Al2As3In [P3m1] (under uniaxial strain of +2.4% in the [0001] direction) was studied in r2SCAN (remark: without LO-TO splitting), where its top zone-centre optical mode equals 361 cm⁻¹.
Mg2SO [P4/mmm] was studied in PBE, where its computed band gap equals 3.23 eV.
Within SevenNet-l3i5 (machine-learned potential), MnSc2Se4 [Fd-3m] (under uniaxial strain of -4.5% in the [001] direction) is found to have an E_strain of 5.221 meV atom⁻¹ and a σ_uniaxial (tensile > 0) of -1.331 GPa.
B1 CrN was studied in PBEsol (remark: not the ground state), where its atomic volume equals 8.3 A^3/atom. As measured, it has a volume of 8.92 Å³/atom (diffraction).
Within rSCAN, Al6C10Hf3Ti3 [P3m1] (under 10 GPa pressure) is found to have a density of electronic states g(E) within roughly 0.4 eV on either side of the Fermi level of 0.102 states/eV per atom.
Within SCAN, Hf2Fe4InAs [R-3m] is found to have an atomic volume of 13.6 A^3/atom.
Within r2SCAN, EuB6 [Pm-3m] is found to have a frequency of the lowest Γ-point optical mode (negative values denote imaginary frequencies) of 149.4 cm⁻¹.
Within PBEsol+D3(BJ), Ag2MgSiTe4 [Ama2] (remark: doubtful) is found to have a density of electronic states g(E) within roughly 0.4 eV on either side of the Fermi level of 0.318 states/eV per atom.